Calculated properties

At the PBEsol level, MgCd2Mn3Te6 (P4/mmm) (at 2 GPa) shows a mean density of states in a window of roughly ±0.4 eV centred on E<sub>F</sub> of 0.394 states/eV per atom, a spin polarization ratio near the Fermi energy of -9.42 % and a maximum local spin moment of 4.049 μ_B. At the PBE level, MoMnZnAl<sub>9</sub> (P-6m2) shows a mean density of states in a window of roughly ±0.4 eV centred on E<sub>F</sub> of 0.451 states/eV per atom, a spin polarization ratio near the Fermi energy of -10.47 % and a maximum local spin moment of 1.577 μ_B. At the PBEsol level, TaNb2MoCo8 (P3m1) shows a mean density of states in a window of roughly ±0.4 eV centred on E<sub>F</sub> of 1.486 states/eV per atom, a spin polarization ratio near the Fermi energy of -6.07 % and a maximum local spin moment of 0.599 μ_B. At the LDA level, Ta<sub>4</sub>NiAl<sub>11</sub> (C222) shows a mean density of states in a window of roughly ±0.4 eV centred on E<sub>F</sub> of 0.380 states/eV per atom. According to TPSS, In<sub>5</sub>Al<sub>2</sub>N<sub>5</sub>Sb<sub>2</sub> (R3m) has a mean density of states in a window of roughly ±0.4 eV centred on E<sub>F</sub> of 0.185 states/eV per atom. According to PBEsol, Sb<sub>2</sub>GaN<sub>3</sub> (P3m1) (remark: doubtful) has a mean density of states in a window of roughly ±0.4 eV centred on E<sub>F</sub> of 0.304 states/eV per atom. According to GFN1-xTB (tight binding), Si<sub>7</sub>C<sub>6</sub>Ge (R3m) (under an applied pressure of 6 GPa) has a mean density of states in a window of roughly ±0.4 eV centred on E<sub>F</sub> of 0.177 states/eV per atom. At the PBE level, PtCu<sub>3</sub>Al<sub>8</sub> (C222) (+1.5% biaxial strain parallel to (001)) shows a mean density of states in a window of roughly ±0.4 eV centred on E<sub>F</sub> of 0.398 states/eV per atom, a strain energy E<sub>s</sub> of 3.218 meV/atom and an average in-plane stress (tensile positive) of 2.069 GPa. At the revPBE+D3(BJ) level, InLi<sub>3</sub>O<sub>2</sub> (Cmme) shows a mean density of states in a window of roughly ±0.4 eV centred on E<sub>F</sub> of 0.157 states/eV per atom. According to r²SCAN, HfTa3Si4 (Pm) has a mean density of states in a window of roughly ±0.4 eV centred on E<sub>F</sub> of 0.434 states/eV per atom. At the LAK level, NbTi3O8 (C2/m) (+2.4% biaxial strain in the (001) plane) (remark: doubtful) shows a mean density of states in a window of roughly ±0.4 eV centred on E<sub>F</sub> of 0.369 states/eV per atom. According to r²SCAN, WMo5N6 (C2/m) has a mean density of states in a window of roughly ±0.4 eV centred on E<sub>F</sub> of 0.444 states/eV per atom. According to LDA, CuTi<sub>4</sub>AlSe<sub>8</sub> (F-43m) has a mean density of states in a window of roughly ±0.4 eV centred on E<sub>F</sub> of 0.636 states/eV per atom, a spin polarization ratio near the Fermi energy of 17.54 % and a maximum local spin moment of 0.369 μ_B. According to PBEsol, Ta<sub>2</sub>Mo<sub>4</sub>CN<sub>5</sub> (P3m1) (+2% (0001) biaxial strain, out-of-plane dimension fixed) has a mean density of states in a window of roughly ±0.4 eV centred on E<sub>F</sub> of 0.417 states/eV per atom. According to AM05, Co3Ni2Si10 (I4/mmm) has a mean density of states in a window of roughly ±0.4 eV centred on E<sub>F</sub> of 0.220 states/eV per atom. At the WC level, Fe<sub>8</sub>Co<sub>7</sub>Ni (P4/mmm) (-1% biaxial strain parallel to (001)) shows a mean density of states in a window of roughly ±0.4 eV centred on E<sub>F</sub> of 0.824 states/eV per atom, a spin polarization ratio near the Fermi energy of -59.08 % and a maximum local spin moment of 2.826 μ_B. According to PBEsol, Th2FeS5 (C2/c) (spins ferromagnetic) has a mean density of states in a window of roughly ±0.4 eV centred on E<sub>F</sub> of 0.447 states/eV per atom, a spin polarization ratio near the Fermi energy of -50.61 % and a maximum local spin moment of 3.032 μ_B. At the r²SCAN level, Ti<sub>2</sub>TaVS<sub>8</sub> (Cmm2) shows a mean density of states in a window of roughly ±0.4 eV centred on E<sub>F</sub> of 0.377 states/eV per atom, a spin polarization ratio near the Fermi energy of 62.81 % and a maximum local spin moment of 1.478 μ_B. At the PBE level, Co (Fm-3m) (non-spin-polarized) shows a mean density of states in a window of roughly ±0.4 eV centred on E<sub>F</sub> of 2.131 states/eV per atom. At the LDA level, Cr3MoO12 (Cmmm) (on the lattice of W3MoO12) (remark: doubtful) shows a mean density of states in a window of roughly ±0.4 eV centred on E<sub>F</sub> of 0.459 states/eV per atom. As measured, unstrained YMn6Sn6 (P6/mmm) has an ordered moment of 2.26 μB (single crystal, for Mn, 3 K, saturation magnetization per Mn). At the WC level, YMn₆Sn₆ (Y166) (P6/mmm) (+2.4% uniaxial strain along [0001], other dimensions held) shows a mean density of states in a window of roughly ±0.4 eV centred on E<sub>F</sub> of 0.618 states/eV per atom, a spin polarization ratio near the Fermi energy of -17.77 % and a maximum local spin moment of 2.443 μ_B. According to PBEsol, Ti<sub>4</sub>CoNi<sub>3</sub>Si<sub>4</sub> (Pm) has a mean density of states in a window of roughly ±0.4 eV centred on E<sub>F</sub> of 0.654 states/eV per atom. At the PBE level, FePtPdNi (Pmm2) (+1.2% biaxial strain parallel to (001)) shows a mean density of states in a window of roughly ±0.4 eV centred on E<sub>F</sub> of 0.975 states/eV per atom, a spin polarization ratio near the Fermi energy of -54.13 %, a maximum local spin moment of 3.176 μ_B, a strain energy E<sub>s</sub> of 2.476 meV/atom and an average in-plane stress (tensile positive) of 2.419 GPa. At the LDA level, Ti<sub>3</sub>Ta<sub>3</sub>Al<sub>2</sub>C<sub>4</sub> (P-3m1) shows a mean density of states in a window of roughly ±0.4 eV centred on E<sub>F</sub> of 0.325 states/eV per atom.